Simulation summary

crystal	symmetry	case	functional	result	measured
In2SnF4 (indium tin fluoride)	I4/mmm	-	evGW0@r²SCAN	calculated E_g^dir 3.354 eV; median photon energy of the optical transitions 5.340 eV	-
PbSi4O9	P-6c2	-	GW (G₀W₀@PBEsol)	calculated E_g^dir 5.203 eV	-
C38H52N2Se2	P-1	-	HSE06+D3	calculated E_g^dir 2.372 eV	-
K2CaSnSe4 (potassium calcium tin selenide)	P2/m	-	r²SCAN+rVV10	calculated E_g^dir 0.294 eV	-
C4H12Al2B12Cl12	P2_1/c	-	LDA	calculated E_g^dir 3.181 eV	-
Hf3ZrO8 (hafnium zirconium oxide)	Amm2	(001) plane strained biaxially by +3%, remaining dimensions unchanged	GW (G₀W₀@HSE06)	calculated E_g^dir 6.147 eV	-
NaICl2	P6_3/mmc	-	r²SCAN+SOC	calculated E_g^dir 1.570 eV	-
fluorite-type SiO2	-	-	HSE06	calculated E_g^dir 3.618 eV; energy difference ΔE with respect to the Pa-3 phase 805.0 meV atom⁻¹	SiO2 (P42/mnm): optical gap 8.75 eV (single crystal, 290 K, optical absorption threshold)